DFT results

Compound & Symmetry & Case & Method & Remark & Result & experimental value \\
\hline
Mo$_3$W & R-3m & (0001)-oriented surface, 4.6 Å thick layer & PET-OMat-S (machine-learned potential) & - & surface energy 3.12 J/m2 & - \\
VTiHf$_2$O$_8$ & Pm & - & DFT-PBEsol & - & a-axis lattice constant 6.202 Å; unit-cell parameter b 3.869 Å; cell length c 9.147 Å & - \\
MoW$_2$N$_3$ & P-6m2 & neutral V$_{\mathrm{N}}$ defect (next to 6 W), 24 atoms/cell & DFT-r2SCAN & - & average outward displacement of the defect's nearest neighbors -0.030 Å; maximum displacement of a host atom from its unrelaxed position 0.044 Å & - \\
α-Ti & P6$_3$/mmc & Mg$_{\mathrm{Ti}}$ defect, x_Mg = 6.25% & r²SCAN+rVV10 & - & density of states N(E) averaged over approximately E$_F$ ± 0.4 eV 1.088 states/eV per atom & - \\
Co$_6$Ru & C2/m & Al$_{\mathrm{Co}}$ defect (next to 10 Co and 2 Ru), x_Al = 16.7% & DFT-r2SCAN & - & density of states N(E) averaged over approximately E$_F$ ± 0.4 eV 0.767 states/eV per atom; spin polarisation of the electronic states near the Fermi level -43.43 %; total magnetic moment per cell 9.29 μB; largest local magnetic moment (spin contribution) 1.788 μB & - \\
In5As2Sb3 & Cm & Sn substituting for Sb (site 3 of 3), 1 in 9 & DFT-PBE & - & a-axis lattice constant 7.902 Å; unit-cell parameter b 4.576 Å; cell length c 18.86 Å; average distance from the dopant site to its 4 nearest neighbors 2.807 Å; volume change per atom -0.056 % & - \\
ZnGaInO$_4$ & R3m & neutral Ga$_{\mathrm{In}}$ defect, 28 atoms/cell & DFT-PBEsol & - & average outward displacement of the defect's nearest neighbors -0.119 Å; maximum displacement of a host atom from its unrelaxed position 0.123 Å & - \\
rock-salt RbF & - & (001)-oriented surface, 23.0 Å thick layer & PBE+D3(BJ) & - & calculated energy band gap 4.88 eV & bulk RbF (rocksalt, Fm-3m): band gap = 10.5 eV (80 K, direct, Γ15(3/2)-Γ1 interband threshold, optical absorption) \\
ZnCd$_2$S$_2$Se & Imm2 & (100)-oriented surface, 4.1 Å thick layer & WC & - & electron affinity 3.48 eV & - \\
Na3As-type Na$_3$P & - & (0001)-oriented surface, 13.3 Å thick layer & HSE03 & - & electron affinity 2.04 eV & - \\
GaInPAs & R3m & neutral V$_{\mathrm{P}}$ defect, 28 atoms/cell & DFT-PBE & - & average outward displacement of the defect's nearest neighbors -0.200 Å; maximum displacement of a host atom from its unrelaxed position 0.414 Å & - \\
Ga3PAs2 & Imm2 & (010) surface, 11.8 Å film & DFT-PBEsol & - & calculated energy band gap 0.87 eV & - \\
Bi$_2$O$_2$Se & I4/mmm & - & HSE06@PBE & - & calculated min. direct gap 2.242 eV & - \\
GaIn$_3$Te$_2$Se$_2$ & Cm & free-standing 2D crystal, 2L & PBE+D3(BJ) & doubtful & electron affinity 4.50 eV & - \\
Pt$_2$GeSi & Pmn2$_1$ & - & DFT-PBEsol & - & density of states N(E) averaged over approximately E$_F$ ± 0.2 eV 0.235 states/eV per atom & - \\
CsHClF & Ima2 & (010)-oriented surface, 6.9 Å thick layer & DFT (LDA) & - & IP 6.86 eV & - \\
NbBiO$_4$ & I4$_1$/amd & - & DFT-PBEsol & - & volume per atom 15.5 Å³ per atom & NbBiO4 (P-1): volume = 13.55 Å³/atom (diffraction) \\
Al$_3$ScO$_6$ & P-3m1 & (10-10)-oriented surface, 10.9 Å thick layer & DFT-HSE06 & - & calculated min. direct gap 4.653 eV & - \\
SnPS$_3$ & R-3 & free-standing 2D crystal, 2L & rev-vdW-DF2 & - & IP 5.91 eV & - \\
Sb2S2BrI & - & Se substituting for I in a sheet, 25% Se & DFT-PBE & doubtful & electron affinity 5.28 eV & - \\
AlInSb$_2$ & Cm & (010)-oriented surface, 8.6 Å thick layer & DFT-PBE & doubtful & density of states N(E) averaged over approximately E$_F$ ± 0.2 eV 0.322 states/eV per atom & - \\
Al$_2$Ga$_2$P$_3$As & Pm & neutral V$_{\mathrm{As}}$ defect (next to 4 Ga), supercell size: 32 atoms, reference: pure elements & PBE+D3 & doubtful: it includes the strain energy of another functional's geometry & formation enthalpy 2.89 eV & - \\
SiGe3N4O2 & P1 & - & DFT-PBEsol & - & volume per atom 13.4 Å³ per atom & - \\
GaInSSe & R3m & free-standing 2D crystal, 3L & PET-OMAD-S+D3(BJ) (machine-learned potential) & - & cleavage energy E$_{cl}$ 0.48 J/m2 & - \\